At the r2SCAN+rVV10+SOC level, a Bi_{Sb} center in MgPd2Sb (space group Fm-3m) (sublattice concentration 1/8) shows a D(E) averaged from about 0.4 eV below to about 0.4 eV above EF of 0.304 states/eV per atom.
According to LDA, Pt2B (space group P63/mmc) has a D(E) averaged from about 0.4 eV below to about 0.4 eV above EF of 0.509 states/eV per atom.
At the HSE12s level, Pd substituting for Pt (site 1 of 3) in Ba2Pt4Ga3Sb (space group C222) (1 in 12) shows a D(E) averaged from about 0.4 eV below to about 0.4 eV above EF of 0.329 states/eV per atom.
At the AM05 level, Ba2AgZn3In4 (space group P-4m2) shows a D(E) averaged from about 0.4 eV below to about 0.4 eV above EF of 0.524 states/eV per atom.
According to AM05, a neutral Mo_{Nb} center in Mo5NbTi2 (space group I4/mmm) (32 atoms per supercell) has a D(E) averaged from about 0.4 eV below to about 0.4 eV above EF of 0.982 states/eV per atom.
At the GGA-PBEsol level, La4As2TeS (space group Imma) shows a D(E) averaged from about 0.4 eV below to about 0.4 eV above EF of 0.422 states/eV per atom.
According to r²SCAN, an Al_{Zn} center (6-fold site) in NiZn3Zr (space group P-1) (sublattice concentration 1/18) has a D(E) averaged from about 0.4 eV below to about 0.4 eV above EF of 0.507 states/eV per atom.
According to vdW-DF-C09, Hf substituting for Zr in ZrNb3C3 (space group R3m) (1 in 4) has a D(E) averaged from about 0.4 eV below to about 0.4 eV above EF of 0.558 states/eV per atom.
At the HSE06 level, Cu2HfTi3 (space group P4mm) shows a D(E) averaged from about 0.4 eV below to about 0.4 eV above EF of 0.421 states/eV per atom.
At the GGA-PBEsol level, I substituting for Te in Cu2SiTe4 (space group I-42m) (5% I) shows a D(E) averaged from about 0.4 eV below to about 0.4 eV above EF of 0.550 states/eV per atom.
At the r²SCAN level, Cu2PdSc8 (space group C2/m) shows a D(E) averaged from about 0.4 eV below to about 0.4 eV above EF of 0.852 states/eV per atom.
According to GGA-PBEsol, a Ta_{Nb} center (site 3 of 7) in Nb13Ti3 (space group Amm2) (sublattice concentration 1/26) has a D(E) averaged from about 0.4 eV below to about 0.4 eV above EF of 1.485 states/eV per atom.
At the OFR2 level, Ba3Fe2O9Ru (space group P-3m1) shows a D(E) averaged from about 0.4 eV below to about 0.4 eV above EF of 0.412 states/eV per atom, a degree of spin polarisation around EF of 28.20 % and a largest on-site spin moment of 3.202 μ_B.
According to vdW-DF2, AgAlAu14 (space group P4/mmm) has a D(E) averaged from about 0.4 eV below to about 0.4 eV above EF of 0.285 states/eV per atom.
According to v2-sregTM, Fe3Ge (space group Fm-3m) has a D(E) averaged from about 0.4 eV below to about 0.4 eV above EF of 0.877 states/eV per atom, a degree of spin polarisation around EF of -33.74 % and a largest on-site spin moment of 2.502 μ_B. As measured, Fe3Ge (Pm-3m) has an ordered moment of 2.2 μB (for Fe, by magnetisation measurements).
At the SCAN level, a neutral V_{Ir} center in Ir3Y2Zn (space group R-3m) (24 atoms per supercell) shows a D(E) averaged from about 0.4 eV below to about 0.4 eV above EF of 0.660 states/eV per atom.
According to HSE06+D3(BJ), Cl substituting for Te in ZrNbSe2Te2 (space group P2/m) (1 in 8) has a D(E) averaged from about 0.4 eV below to about 0.4 eV above EF of 0.264 states/eV per atom.
At the r²SCAN level, an Ag_{Ta} center in SiTa2 (space group I4/mcm) (sublattice concentration 1/16) shows a D(E) averaged from about 0.4 eV below to about 0.4 eV above EF of 0.513 states/eV per atom.
According to LDA, an As_{N} center (next to 2 Nb and 3 Ta) in N2NbTa (space group P321) (sublattice concentration 1/18) has a D(E) averaged from about 0.4 eV below to about 0.4 eV above EF of 0.170 states/eV per atom.
At the GGA-PBEsol level, a neutral V_{Ag} center (6-fold site) in Ag7In6 (space group R-3m) (26 atoms per supercell) (remark: doubtful) shows a D(E) averaged from about 0.4 eV below to about 0.4 eV above EF of 0.358 states/eV per atom.
At the PBEsol+U level, AlB2-type Si2Y shows a D(E) averaged from about 0.4 eV below to about 0.4 eV above EF of 0.523 states/eV per atom.
At the GGA-PBEsol level, a P_{Se} center (site 5 of 7) in Pt4Se7TaTe3 (space group P3m1) (sublattice concentration 1/21) shows a D(E) averaged from about 0.4 eV below to about 0.4 eV above EF of 0.366 states/eV per atom.
At the MS2 level, ζ-Fe2N-type CW2 shows a D(E) averaged from about 0.4 eV below to about 0.4 eV above EF of 0.473 states/eV per atom.
At the LDA level, Se substituting for S (5-fold site) in In3S4 (space group P-1) (1 in 20) shows a D(E) averaged from about 0.4 eV below to about 0.4 eV above EF of 0.203 states/eV per atom.
At the r2SCAN+rVV10 level, FeMn2Ni8Pt (space group Cm) shows a D(E) averaged from about 0.4 eV below to about 0.4 eV above EF of 0.512 states/eV per atom, a degree of spin polarisation around EF of -34.91 % and a largest on-site spin moment of 3.689 μ_B.
According to optB88-vdW, an Al_{Ga} center (site 3 of 3) in Ca2Cu3Ga4Zn (space group P-4m2) (sublattice concentration 1/16) has a D(E) averaged from about 0.4 eV below to about 0.4 eV above EF of 0.419 states/eV per atom.
At the BEEF-vdW level, a neutral Ru vacancy in RuCo2CuAl4 (space group P4/mmm) (32-atom cell) shows a D(E) averaged from about 0.4 eV below to about 0.4 eV above EF of 0.459 states/eV per atom.
According to SG4, an Ag_{Pd} center in BaGe2PdRh (space group I-4m2) (sublattice concentration 1/5) has a D(E) averaged from about 0.4 eV below to about 0.4 eV above EF of 0.645 states/eV per atom.
At the HSE06+D3(BJ) level, a neutral V_{S} center in Pt3SSe4Te (space group P3m1) (36 atoms per supercell) shows a D(E) averaged from about 0.4 eV below to about 0.4 eV above EF of 0.167 states/eV per atom.
At the SCAN level, epsilon-FeSi-type NiSi shows a D(E) averaged from about 0.4 eV below to about 0.4 eV above EF of 0.322 states/eV per atom.
At the BEEF-vdW level, LaNi4Sn2Y (space group P-6m2) shows a D(E) averaged from about 0.4 eV below to about 0.4 eV above EF of 0.694 states/eV per atom.
At the WC level, Bi substituting for Ru in RuO2 (space group Pa-3) (12.5% Bi) shows a D(E) averaged from about 0.4 eV below to about 0.4 eV above EF of 0.589 states/eV per atom.